* CuMgP (P-62m, hexagonal): PET-OMat-S (machine-learned potential) volume per atom 14.9 Å³/atom
* SnNbZrBa3O9 (Amm2, orthorhombic): PBE volume per atom 14.7 Å³/atom
* ZrHfO4 (P-4m2, tetragonal), -1.5% isotropic strain within the (001) plane: PET-OMat-S (machine-learned potential) volume per atom 11.1 Å³/atom
* YFe3 (R-3m): PBE volume per atom 15.1 Å³/atom
* K2NiF4-type ZrSr2O4: rigid-ion Morse (force field) volume per atom 15.8 Å³/atom
* high-temperature clinoenstatite (MgSiO3) (C2/c, monoclinic): rigid-ion Morse (force field) volume per atom 11.0 Å³/atom; vs observed: MgSiO3 (Pbca): volume 10.40 Å³/atom (diffraction)
* TiSO5 (Pnma), +0.8% biaxial strain in the (001) plane: PET-OMAD-S (machine-learned potential) volume per atom 13.8 Å³/atom; vs observed: unstrained TiSO5 (Pnma): volume 12.95 Å³/atom (298 K, diffraction)
* ZnSeO4 (P2/c): CHGNet 0.3.0 (machine-learned potential) volume per atom 10.6 Å³/atom